Compound, Symmetry, Case, experiment, Theory, Computed band-gap energy [eV]
Cl4ORh4S3, "P3m1, no. 156", -, -, GW (G0W0 from r2SCAN), 1.77
BaTeO3, P21/m, -, "optical gap = 3.8 eV (from a Tauc plot for direct transitions, at an unstated temperature, by diffuse reflectance, on a powder)", HISS, 4.32
ordered Mg0.5Zn0.5S, "R3m, no. 160", -, -, PBEsol+D3, 2.33
BeHg2Zn2Se5, I-4m2, "+2.4% uniaxial strain along [100], other dimensions held", -, N12-SX, 1.26
Ga3Mg3Pt2Zn, "P-62m, no. 189", -, -, LDA, 0.00
SrCa4CdSe6, C2/m, -, -, r²SCAN, 2.51
HfO4Sn, "Cmmm, no. 65", -, -, HISS, 5.11
C3Si5, "R3m, no. 160", +2% strain applied along the [0001] axis, -, HSE12s, 0.00
ordered Cu2ZnSiSe2.5S1.5, "P1, no. 1", sheared by +2.25% between the [001] and [100] axes, -, PBE0, 2.78
As2P10Ru3, "P1, no. 1", -, -, r2SCAN+D3(BJ)-ATM, 1.23
InLuScZn, "I4/mmm, no. 139", biaxially strained by +1.5% in the (110) plane, -, r²SCAN, 0.00
GeO2, "Pnma, no. 62", -, "GeO2 (rutile, P42/mnm): band gap = 4.68 eV (10 K, optical absorption)", r²SCAN, 3.73
ZnV2O6, Amm2, +2% biaxial strain in the (001) plane, "unstrained ZnV2O6 (C2/m): band gap = 2.09 eV (powder, diffuse reflectance)", DD-r2SCANH, 4.63
ordered Mg0.5Zn0.5O, "P4/mmm, no. 123", under 10 GPa, "Mg0.5Zn0.5O (alloy, P63mc): band gap = 4.5 eV (film)", HSE06, 3.65
CdZn5O6, C222, -, -, BEEF-vdW, 0.61
CHf3N3Nb, "Immm, no. 71", lattice parameters set to Hf3ZrCN3 values, -, HSE06, 0.00